Compound; Space group; Case; Method; Remark; Result; measured
Ge9Si; I-4m2; +0.75% shear strain between [100] and [001]; PET-OMAD-S (machine-learned potential); -; "energy relative to the unstrained cell 0.226 meV/atom; shear stress 0.407 GPa"; -
tetragonal distrontium iridium tetroxide; I4/mmm; -; PET-OMat-S (machine-learned potential); -; volume 14 Å³ per atom; Sr2IrO4 (I41/acd): volume = 13.89 Å³/atom (diffraction)
tetragonal Mg2CuZnO4; P4mm; -; MACE-MPA-0 (machine-learned potential); -; "shear modulus (Hill average) 63.91 GPa; Young's modulus (Hill average) 169.2 GPa; elastic constant C11 290.2 GPa; elastic constant C12 83.07 GPa; elastic constant C13 137.9 GPa; elastic constant C33 170.5 GPa"; -
tetragonal Y2ScAlO6; I4/m; -; PBE; doubtful; hole mass (harmonic mean over directions) 1.072 m_e; -
trigonal In2AlP2As; P3m1; -; PW91; -; computed band gap 0.5 eV; -
trigonal In3As2Sb; P3m1; -; PBE+D3(BJ); -; energy of formation -0.1 eV per atom; -
orthorhombic Ga3AlAs4; Amm2; -3% uniaxial strain along [001]; HSE06@PBE; -; computed smallest direct gap 1.031 eV; Ga0.75Al0.25As (alloy, F-43m): band gap = 1.81 eV (film, 300 K, direct, reflectivity)
tetragonal CdSnS2; P4mm; at 1 GPa; SCAN; -; density of states within about 0.2 eV of the Fermi level 0.097 states/eV per atom; -
tuite (Ca3P2O8); -; -; LDA; -; energy of formation -3.3 eV per atom; Ca3P2O8 (phase not stated): formation enthalpy = -4120.8 kJ/mol (single crystal, 298 K)
monoclinic Zr2SnPtS8; C2/m; -1.2% biaxial strain in the (100) plane; PBE; -; "hole mass (harmonic mean over directions) 0.699 m_e; energy relative to the unstrained cell 1.594 meV/atom; mean in-plane stress, positive in tension -0.931 GPa"; -
OsSi; P63/mmc; started as NiAs type; r2SCAN; doubtful: it includes the strain energy of another functional's geometry; energy relative to the P213 structure 327.8 meV/atom; -
trigonal Mo2SSe2Te; P3m1; -; GW (G0W0@PBE); -; computed smallest direct gap 1.094 eV; -
diamond-cubic germanium; Fd-3m; -; BLYP; without LO-TO splitting; top optical phonon 264 cm⁻¹; highest zone-centre phonon = 300.7 cm⁻¹ (diamond, single crystal, 298 K, Raman scattering)
tellurium-I; -; +3.6% biaxial strain in the (0001) plane; PBE+D3(BJ); without LO-TO splitting; top optical phonon 131 cm⁻¹; unstrained Te (P3121): highest zone-centre phonon = 141.2 cm⁻¹ (powder, Raman)
rhombohedral CuAuReCl6; R3; -; PW91; doubtful: the gap is so narrow that the bands may be inverted; hole mass (harmonic mean over directions) 1.833 m_e; -
trigonal SrGaSnH; P3m1; -; PBE; -; energy of formation -0.5 eV per atom; -
rhombohedral PbSn; R-3m; -; PET-OMat-S (machine-learned potential); -; energy of formation 0.0 eV per atom; -
wurtzite cuprous chloride; -; +0.5% biaxial strain in the (0001) plane; SevenNet-l3i5 (machine-learned potential); -; lowest optical phonon at the zone centre (negative if imaginary) 31.44 cm⁻¹; -
HfSi2GeO8; P2/m; -; PBE; -; hole mass (harmonic mean over directions) 1.569 m_e; -
monoclinic Li2Mn3NbO8; C2/m; -; PET-OMat-S (machine-learned potential); without LO-TO splitting; top optical phonon 692 cm⁻¹; -
tetragonal SrGdCuO4; I4mm; -; PBEsol; -; net moment 1.0 μB per atom; -
trigonal mercuric telluride; P3_221; +1% biaxial strain in the (0001) plane; PBE; -; volume 35 Å³ per atom; unstrained HgTe (F-43m): volume = 33.85 Å³/atom (diffraction)
tetragonal TaNbSe8; P422; -; PBEsol; -; density of states within about 0.2 eV of the Fermi level 0.260 states/eV per atom; -
hexagonal Zr3Si3N8; P-6; -; HSE06@PBE; -; computed band gap 3.3 eV; -
Cs2AuF4; I4/mmm; -; PBEsol; -; energy of formation -2.0 eV per atom; -
VMo2NbO8; Pmmm; at 6 GPa; PBEsol; doubtful; density of states within about 0.4 eV of the Fermi level 0.544 states/eV per atom; -
rock-salt SrS; Fm-3m; -; PBE+D3(BJ); -; volume 27 Å³ per atom; volume = 27.14 Å³/atom (diffraction)
trigonal InAl2BP4; P3m1; +0.75% uniaxial strain along [0001]; r2SCAN; without LO-TO splitting; top optical phonon 687 cm⁻¹; -
Cd3PSb; Pmm2; -; PET-OMat-S (machine-learned potential); -; volume 28 Å³ per atom; -
α-iron trifluoride; -; -1.5% biaxial strain in the (0001) plane; PBE+U; -; net moment 0.0 μB per atom; -
Sn3GeO4; Cm; at 8 GPa; rev-vdW-DF2; -; mean electron mass 0.25 electron masses; -
cubic Mg2AgCd; Fm-3m; at 8 GPa; PBEsol; -; "lattice constant a 6.491 Å; density 6.532 g/cm³; mean distance to the nearest neighbour 2.811 Å; shortest distance from Cd to its first shell of neighbours 2.811 Å; longest distance from Cd to its first shell of neighbours 2.811 Å; change in volume -9.622 %"; -